First-principles data

crystal, symmetry, case, functional, remark, result, expt.
trigonal CNTa2, P3m1, "-3% biaxial strain in (0001), no Poisson relaxation", optPBE-vdW, -, electronic DOS in a window of about ±0.2 eV centered on the Fermi energy 0.566 states/eV per atom; ⟨vF⟩ 3.713 10⁵ m/s; elastic strain energy 36.54 meV atom⁻¹; average in-plane stress (σxx + σyy)/2 (tensile > 0) -14.91 GPa, -
CaAg2, Imma, -, r2SCAN+D3(BJ), -, electronic DOS in a window of about ±0.2 eV centered on the Fermi energy 0.363 states/eV per atom, -
tetragonal Hf-Zr-Cd-Ag compound HfZrCdAg, P4mm, -, r²SCAN, -, "electronic DOS in a window of about ±0.2 eV centered on the Fermi energy 0.371 states/eV per atom; ⟨vF⟩ 5.261 10⁵ m/s; Drude ħω_p (rms average over x, y and z) 3.980 eV; intraband plasma frequency ωp (E ∥ ab) 4.002 eV; bare c-axis plasma frequency ωp,c 3.936 eV; (ρλ)_avg over directions 19.17 10⁻¹⁶ Ω m²", -
SnCdSeTe, Pm, on the lattice of SnGeSeTe, HSE, -, electronic DOS in a window of about ±0.2 eV centered on the Fermi energy 0.102 states/eV per atom, -
tetragonal vanadium telluride (V2Te), P4/nmm, -, LDA, -, electronic DOS in a window of about ±0.2 eV centered on the Fermi energy 0.862 states/eV per atom, -
monoclinic Ba-Au-Bi compound BaAu2Bi2, P21/m, -, r²SCAN, -, electronic DOS in a window of about ±0.2 eV centered on the Fermi energy 0.333 states/eV per atom, -
rhombohedral Sr-Ag-Al compound SrAg2Al, R-3m, -, HSE12s, -, electronic DOS in a window of about ±0.2 eV centered on the Fermi energy 0.446 states/eV per atom; ⟨vF⟩ 7.771 10⁵ m/s, -
Li2RuCl6, R-3, -, GGA-PBEsol, -, electronic DOS in a window of about ±0.2 eV centered on the Fermi energy 0.623 states/eV per atom; spin polarization ratio near the Fermi energy -99.87 %; max. atomic spin moment ms 1.379 μ_B, -
tetragonal Pd-Au-Zn compound Pd2AuZn3, P4/mmm, -, optB88-vdW, -, electronic DOS in a window of about ±0.2 eV centered on the Fermi energy 0.278 states/eV per atom, -
tetragonal BCCuY, P4/nmm, -, optB88-vdW, -, electronic DOS in a window of about ±0.2 eV centered on the Fermi energy 0.263 states/eV per atom, -
Hf3WC4, Pm-3m, -, GAM, -, electronic DOS in a window of about ±0.2 eV centered on the Fermi energy 0.295 states/eV per atom; polycrystalline shear modulus in the Voigt-Reuss-Hill approximation 183.4 GPa; aggregate Young's modulus Y (VRH) 446.3 GPa; c11 553.9 GPa; c12 116.9 GPa; c44 163.1 GPa, -
B2 AlCo, Pm-3m, sheared by +3.6% between the [110] and [001] axes, HSE, -, electronic DOS in a window of about ±0.2 eV centered on the Fermi energy 0.199 states/eV per atom; ⟨vF⟩ 3.592 10⁵ m/s; elastic strain energy 7.682 meV atom⁻¹; shearing stress 6.170 GPa, -
trigonal Pt-Cd-Cu compound Pt3Cd2Cu, P-3m1, -, HSE, -, electronic DOS in a window of about ±0.2 eV centered on the Fermi energy 0.413 states/eV per atom, -
tetragonal Ti-V-Ni compound TiVNi, I4mm, -, HSE, -, electronic DOS in a window of about ±0.2 eV centered on the Fermi energy 0.704 states/eV per atom; ⟨vF⟩ 3.285 10⁵ m/s, -
cubic Ru-Rh compound RuRh7, Fm-3m, -, LDA (VWN), doubtful, electronic DOS in a window of about ±0.2 eV centered on the Fermi energy 1.284 states/eV per atom, -
monoclinic As2B3InP2, Cm, -, rev-vdW-DF2, -, electronic DOS in a window of about ±0.2 eV centered on the Fermi energy 0.026 states/eV per atom, -
Pt, -, uniaxial strain ∥ [001]: +3%, OFR2, -, "electronic DOS in a window of about ±0.2 eV centered on the Fermi energy 1.801 states/eV per atom; ⟨vF⟩ 4.219 10⁵ m/s; Drude ħω_p (rms average over x, y and z) 8.784 eV; intraband plasma frequency ωp (E ∥ ab) 8.820 eV; bare c-axis plasma frequency ωp,c 8.712 eV; (ρλ)_avg over directions 3.585 10⁻¹⁶ Ω m²", "unstrained Pt (Fm-3m): plasma energy = 6.6 eV (300 K, infrared Drude fit), plasma energy = 5.1 eV, plasma energy = 5.15 eV (Drude fit by eye to infrared optical constants)"
cubic Cd-Pd-Ni-In compound CdPdNiIn, F-43m, -, BLYP, -, electronic DOS in a window of about ±0.2 eV centered on the Fermi energy 0.518 states/eV per atom; ⟨vF⟩ 7.256 10⁵ m/s, -
tetragonal Ba-Sr-Mg compound Ba2SrMg, P4/mmm, -, r2SCAN+D3(BJ), -, electronic DOS in a window of about ±0.2 eV centered on the Fermi energy 1.163 states/eV per atom; ⟨vF⟩ 2.752 10⁵ m/s, -
rhombohedral Au-Zn compound Au2Zn3, R-3m, -, r²SCAN, -, electronic DOS in a window of about ±0.2 eV centered on the Fermi energy 0.203 states/eV per atom, -
tetragonal V-Pd-Zn compound VPd2Zn, P4/mmm, -, HSE, -, electronic DOS in a window of about ±0.2 eV centered on the Fermi energy 0.439 states/eV per atom; ⟨vF⟩ 5.360 10⁵ m/s; polycrystalline shear modulus in the Voigt-Reuss-Hill approximation 81.11 GPa; aggregate Young's modulus Y (VRH) 211.6 GPa; c11 342.4 GPa; c12 74.77 GPa, -
tetragonal dysprosium scandium indium oxide (Dy2ScInO), P4/mmm, -, r²SCAN, doubtful, electronic DOS in a window of about ±0.2 eV centered on the Fermi energy 1.598 states/eV per atom, -
cubic vanadium germanide (V7Ge), Pm-3, -, HISS, -, electronic DOS in a window of about ±0.2 eV centered on the Fermi energy 0.480 states/eV per atom, -
LaGa6, P4/mmm, -, r2SCAN+SOC, -, electronic DOS in a window of about ±0.2 eV centered on the Fermi energy 0.187 states/eV per atom, -
SrCuGe, P63/mmc, +1.6% biaxial strain in the (11-20) plane, LDA, -, electronic DOS in a window of about ±0.2 eV centered on the Fermi energy 0.729 states/eV per atom; elastic strain energy 3.167 meV atom⁻¹; average in-plane stress (σxx + σyy)/2 (tensile > 0) 1.494 GPa, -
monoclinic HfSe2SnTe2, C2/m, +2% (100) biaxial strain, rev-vdW-DF2, -, electronic DOS in a window of about ±0.2 eV centered on the Fermi energy 0.486 states/eV per atom; elastic strain energy 2.614 meV atom⁻¹; average in-plane stress (σxx + σyy)/2 (tensile > 0) 0.881 GPa, -
A15 SnV3, Pm-3n, -, r²SCAN, -, electronic DOS in a window of about ±0.2 eV centered on the Fermi energy 1.425 states/eV per atom, -
tetragonal Ba-Mg-Al compound BaMgAl3, I-4m2, uniaxial strain ∥ [100]: +1%, r²SCAN, -, electronic DOS in a window of about ±0.2 eV centered on the Fermi energy 0.351 states/eV per atom; elastic strain energy 0.567 meV atom⁻¹; σ_uniaxial (tensile > 0) 0.738 GPa, -
rhombohedral vanadium platinum carbide (V2PtC), R3m, -, r²SCAN, -, electronic DOS in a window of about ±0.2 eV centered on the Fermi energy 0.689 states/eV per atom; ⟨vF⟩ 3.101 10⁵ m/s, -
CoNi5, P-6m2, -, HSE, -, electronic DOS in a window of about ±0.2 eV centered on the Fermi energy 0.423 states/eV per atom; spin polarization ratio near the Fermi energy -50.02 %; max. atomic spin moment ms 2.153 μ_B, -
tetragonal Ba-Pt-Ga compound BaPtGa3, I4mm, -, TM, -, electronic DOS in a window of about ±0.2 eV centered on the Fermi energy 0.477 states/eV per atom, -
CaNiSi2, P63/mmc, -, r²SCAN, -, electronic DOS in a window of about ±0.2 eV centered on the Fermi energy 0.293 states/eV per atom, -